DFT results

formula, space group, functional, mean atomic volume [Å3/atom], expt.
Ni2ScSi3, I4/mmm, PET-OMat-S (machine-learned potential), 14.2, -
Ni2CuSn, P4/mmm, GGA-PBEsol, 12.8, Ni2CuSn (Fm-3m): volume 13.05 Å³/atom (diffraction)